1. MgAgAsO4 in Cmcm, orthorhombic: HSE06 (remark: without LO-TO splitting) highest zone-center phonon 908 cm-1
2. In2Ga2Sb3As in C2, monoclinic: PBEsol calculated band gap 0.00 eV
3. Ga3P2Sb in I-4m2, +1.6% biaxial strain in the (001) plane: r²SCAN (remark: without LO-TO splitting) highest zone-center phonon 343 cm-1 [experiment: Ga3P2Sb (alloy, F-43m): highest zone-centre phonon 335 cm⁻¹ (film, Raman scattering)]
4. TiRu4Al3 in I4/mmm: MACE-MPA-0 (machine-learned potential) bulk modulus 198 GPa
5. SnB2O3H2 in P31m, trigonal: r²SCAN+rVV10 hole mass (harmonic mean over directions) 0.521 m_e
6. InLa2Zn3Al4 in P-4m2, tetragonal: PET-MAD-S 1.6 (machine-learned potential) bulk modulus 75 GPa
7. LiInS2 in I41/amd, tetragonal: r²SCAN electron effective mass 0.48 m_e
8. ZrTiNb2Si2 in P4mm, tetragonal: PBEsol (remark: without LO-TO splitting) highest zone-center phonon 389 cm-1